Calculated properties

Calculations on TiF$_{3}$ (C2/c, monoclinic) with r2SCAN+U and HSE06 yield a static relative permittivity of 7.
With r2SCAN+U and HSE06, we obtain for CaNiPtO4 (Imma) a static relative permittivity of 9.
When CoMoTeO6 (P21212) is measured, the static permittivity is 10.07 (polycrystal, kHz capacitance). With r2SCAN+U+rVV10 and HSE06, we obtain for CoMoTeO$_{6}$ (P2$_{1}$2$_{1}$2, orthorhombic) a static relative permittivity of 14.
With r2SCAN and r2SCAN+rVV10, we obtain for SiSeS (Ima2, orthorhombic) a static relative permittivity of 6.
Calculations on RbVCl$_{3}$ (P6$_{3}$/mmc, hexagonal) with r2SCAN+U+rVV10 and HSE06 yield a static relative permittivity of 7.
Experiment gives MgTiO3 (R-3) a static permittivity of 17 (ceramic, at 5 GHz). Calculations on lithium niobate-type MgTiO$_{3}$ with r2SCAN meta-GGA yield a static relative permittivity of 22.
Calculations on Zn$_{2}$Sn$_{3}$O$_{8}$ (C2/m, monoclinic) with r2SCAN meta-GGA yield a static relative permittivity of 12.
Calculations on Rb$_{8}$Fe$_{2}$O$_{7}$ (P2$_{1}$/c, monoclinic) with r2SCAN+U and HSE06 yield a static relative permittivity of 8.
Calculations on BaMg2V2O8 (I41/acd) with r2SCAN meta-GGA yield a static relative permittivity of 12.
With r2SCAN meta-GGA, we obtain for ZrVO$_{4}$F (C2/m, monoclinic) a static relative permittivity of 15.
Calculations on Ca(OH)2 (P-3m1) with r2SCAN and r2SCAN+rVV10 yield a static relative permittivity of 9.
Calculations on CoTi$_{2}$O$_{2}$(PO$_{4}$)$_{2}$ (P2$_{1}$/c, monoclinic) with r2SCAN+U and HSE06 yield a static relative permittivity of 12.
Calculations on ordered ZnSn$_{0.5}$Si$_{0.5}$N$_{2}$ (Pmn2$_{1}$, orthorhombic) with r2SCAN meta-GGA yield a static relative permittivity of 10.
Calculations on Y$_{3}$FeO$_{6}$ (Cmc2$_{1}$, orthorhombic) with r2SCAN+U and HSE06 yield a static relative permittivity of 14.
Calculations on Na$_{4}$Al$_{3}$Ge$_{3}$O$_{12}$Cl sodalite with r2SCAN meta-GGA yield a static relative permittivity of 5.
Calculations on IrSbS (Pca2$_{1}$, orthorhombic) with r2SCAN meta-GGA yield a static relative permittivity of 18.